DFT results

Sn2Si4C3Ge3 in P3m1 (+1.2% biaxial strain in the (0001) plane) was studied in rev-vdW-DF2, where its density of states within about 0.4 eV of the Fermi level equals 0.177 states/eV per atom and its energy relative to the unstrained cell equals 2.196 meV/atom. Within vdW-DF-cx, orthorhombic GeSi2O6 in C222 (ε_[001] = +1.6%, uniaxial) is found to have an energy relative to the unstrained cell of 0.786 meV/atom and a uniaxial stress, positive in tension of 1.093 GPa. hexagonal Cd3B2Sn3C2 in P-6m2 was studied in AM05, where its volume equals 17.5 Å³/atom. Within PBEsol, orthorhombic WMnC2 in Amm2 is found to have an energy of formation of 0.57 eV/atom. Within AM05, HfSiO4 in I-4 (on the lattice of GeSiO4) is found to have a calculated smallest direct gap of 5.514 eV. Within r2SCAN, In2AlAs2Sb in Imm2 (+1.2% uniaxial strain along [001]) is found to have an energy relative to the unstrained cell of 0.706 meV/atom and a uniaxial stress, positive in tension of 0.670 GPa. Within PET-OMat-S+D3(BJ) (machine-learned potential), trigonal ordered MoS1.5Te0.5 in P3m1 (ε_[0001] = -0.75%, uniaxial) (remark: without LO-TO splitting) is found to have a top optical phonon of 447 cm-1. An ultrathin sheet of VTe2 (vanadium ditelluride) (ΔL/L0 = +2.25% along the in-plane direction orthogonal to a shortest lattice vector, other dimensions clamped) was studied in LDA, where its net moment equals 0.22 μB/atom. Within r2SCAN, monoclinic Sc2YN3 in C2/c is found to have a lattice constant a of 5.695 Å, a lattice constant b of 9.874 Å, a lattice constant c of 5.682 Å, a density of 4.864 g/cm³, a mean distance to the nearest neighbour of 2.270 Å and a β of the conventional cell of 109.3 °. rock salt barium selenide in Fm-3m was studied in PET-MAD-S 1.6+D3(BJ) (machine-learned potential) (remark: without LO-TO splitting), where its top optical phonon equals 113 cm-1. Experiment gives it a highest zone-centre phonon of 100 cm⁻¹ (infrared reflection TO mode). trigonal MoHf3S8 in P-3m1 was studied in rVV10, where its volume equals 21.6 Å³/atom. Within PET-OMat-S (machine-learned potential), tetragonal SnCdAu2Se4 in I-42m is found to have a volume of 28.6 Å³/atom. trigonal NiCoPtSi6 in P3m1 (external pressure of 4.5 GPa) was studied in PBEsol, where its volume equals 13.4 Å³/atom. Within r2SCAN, an ultrathin sheet of GeSb2Se4 (ΔL/L0 = +2% along the in-plane direction orthogonal to a shortest lattice vector, other dimensions clamped) (remark: doubtful: the gap is so narrow that the bands may be crossed or inverted) is found to have a calculated smallest direct gap of 0.417 eV. Within PET-OMat-S (machine-learned potential), Na3SbTe4 in Pm-3m (remark: without LO-TO splitting) is found to have a top optical phonon of 169 cm-1. orthorhombic ordered GaAs0.25Sb0.75 in Amm2 was studied in r2SCAN, where its volume equals 27.3 Å³/atom. Within rigid-ion Morse (force field), γ-C2S ((001) biaxial strain, ε∥ = -4.5%, ε⊥ = 0) is found to have an energy relative to the unstrained cell of 39.31 meV/atom and a mean in-plane stress, positive in tension of -11.35 GPa. Within LDA, cubic NbVK2O6 in Fm-3m (remark: doubtful) is found to have a hole mass (harmonic mean over directions) of 1.383 m_e. Within HSE06, an ultrathin sheet of AlN (aluminum nitride) is found to have a calculated smallest direct gap of 4.824 eV. trigonal Al2GaScN4 in P3m1 was studied in PBE0, where its calculated band gap equals 4.93 eV. monoclinic ordered Sc0.5Ga0.5N in Cm ((001) biaxial strain, ε = -0.75%) was studied in LDA, where its lattice constant a equals 11.24 Å, its lattice constant b equals 3.329 Å, its lattice constant c equals 7.719 Å, its density equals 4.954 g/cm³, its mean distance to the nearest neighbour equals 1.962 Å and its shortest distance from Sc to its first shell of neighbours equals 2.021 Å. Within PBE+U, Gd3TaO7 in C2221 is found to have a largest spin moment on one atom of 6.840 μB. Within PBEsol, orthorhombic HgPbSTe in Pmm2 is found to have a density of states within about 0.2 eV of the Fermi level of 0.092 states/eV per atom. Within PBE+D3(BJ), monoclinic AlCuCl2Br2 in Cm (ε_[010] = -1%, uniaxial) is found to have a volume of 23.1 Å³/atom. tetragonal Ta2InLiN4 in I-4m2 was studied in PBEsol, where its density of states within about 0.2 eV of the Fermi level equals 0.283 states/eV per atom. hexagonal Bi2Mn3Cr3 in P-6m2 was studied in MACE-MPA-0 (machine-learned potential), where its shear modulus (Hill average) equals 31.28 GPa, its Young's modulus (Hill average) equals 80.00 GPa, its elastic constant C11 equals 85.03 GPa, its elastic constant C12 equals 41.33 GPa, its elastic constant C13 equals 39.32 GPa and its elastic constant C33 equals 144.8 GPa. Within PBEsol, orthorhombic NiFeB2 in Amm2 is found to have a lattice constant a of 2.991 Å, a lattice constant b of 2.855 Å, a lattice constant c of 7.271 Å, a density of 7.284 g/cm³, a mean distance to the nearest neighbour of 1.951 Å and a shortest distance from Fe to its first shell of neighbours of 2.090 Å. Within PBEsol, rhombohedral ordered Sc0.75In0.25N in R-3m is found to have a mean electron mass of 0.41 m_e. Within HSE06, tetragonal ordered Ga0.2Al0.8P in I-4m2 ((001) biaxial strain, ε = +1%) is found to have a calculated band gap of 2.21 eV. orthorhombic AgGaS2 (silver thiogallate) in Pmn2_1 was studied in WC, where its density of states within about 0.2 eV of the Fermi level equals 0.027 states/eV per atom. Within PET-OMAD-S (machine-learned potential), trigonal Sn3Mg3S5Se in P3m1 is found to have a bulk modulus of 64 GPa. Within PBE, PbSnBi2 in P3m1 is found to have a volume of 38.7 Å³/atom.